Calculated properties

crystal  symmetry  case  expt.  method  remark  calculated band gap [eV]
In2Mg3Si3  Immm  -  -  rSCAN  -  0.00
VCsBr6  F-43m  in the CsVCl6 lattice  -  WC  -  0.25
ZrMo2SnSe8  P2/m  at 1 GPa  -  DFT-HSE06  -  0.00
urea (CH4N2O)  P-421m  at 6 GPa  CH4N2O (P-421m) at ambient pressure: optical gap 6.18 eV (optical data)  r²SCAN+rVV10  -  5.73
InCdSbTe  R3m  -  -  DFT (LDA)  doubtful: the gap is so narrow that the bands may be crossed or inverted  0.12
anti-rutile dititanium nitride  -  shear strain of +4.5% between the [110] and [001] directions  -  DFT-HSE06  -  0.00
VFePdNi  P2/m  -  -  optB88-vdW  -  0.00
Al4NiCo5Ti2  I4/mmm  uniaxially strained by +1% along [001]  -  DFT-HSE06  -  0.00
GaAl2Sb3  P3m1  -  -  DFT-HSE06  -  1.08
Co4Ir3  R3m  uniaxial [1-100] strain of +2%, laterally clamped  -  DFT-PBEsol  -  0.00
CrMg3O6  R3  -  -  DFT-HSE06  -  2.03
nickel selenite  Pnma  ε_biax = -4.5% in the (001) plane, all other strains zero  -  DFT-r2SCAN  not the ground state  2.25
AuCu2GeTe4  I-42m  +3% biaxial strain in the (001) plane, other dimensions held  -  DFT-HSE06  -  0.00
Ga2BaB2O7  Cmcm  ε_biax = -4.5% in the (001) plane, all other strains zero  -  DFT-HSE06  -  6.27
RhFe2Cr  I4/mmm  -  -  DFT-r2SCAN  doubtful  0.00
Hg4PbMg2Te7  R3m  -  -  DFT-HSE06  -  0.66
In2MnZnF6  Fm-3m  -3% uniaxial strain along [110], other dimensions held  -  HSEsol  -  3.51
Pb2TiO4  I4/mmm  at 6 GPa  -  DFT-PBEsol  -  1.16
CuSnCd2O4  Imm2  -  -  PBEsol+DMFT  -  0.00
iodine pentafluoride  Cmc21  at 4 GPa  -  HSE06+D3  -  6.07
BiCaCs  P4/nmm  at 3 GPa  -  DFT-HSE06  -  2.08
C6H8O4  P1  at 1 GPa  -  HSE06+D3  -  4.66
VMo3S8  Cmcm  -  -  rVV10  -  0.00
AgRu5Ta4  C2/m  -  -  HISS  -  0.00
Ta2SnO6  C2/m  -  -  DD-RSH-CAM  -  3.68
TaPb2  Fddd  -  -  DFT-PBEsol  -  0.00
V5Se4  I4/m  in the Ta5Se4 lattice  -  DFT-HSE06  -  0.00
PdPtFe4  F-43m  uniaxial [001] strain of +2%, laterally clamped  -  r²SCAN+rVV10  -  0.00
Sn7Si5  Pm  -  -  DFT (LDA)  -  0.00
ordered GaTe0.5Se0.5  P-3m1  -  GaTe0.5Se0.5 (alloy, monoclinic, C2/m): band gap 1.8 eV (nanostructure, photoluminescence)  GW (G0W0 from r²SCAN)  -  1.58
Hf2S2TeSe  Imm2  -  -  DFT-HSE06  doubtful  0.23
BaZn3Si  P4/nmm  -  -  DFT-r2SCAN  -  0.00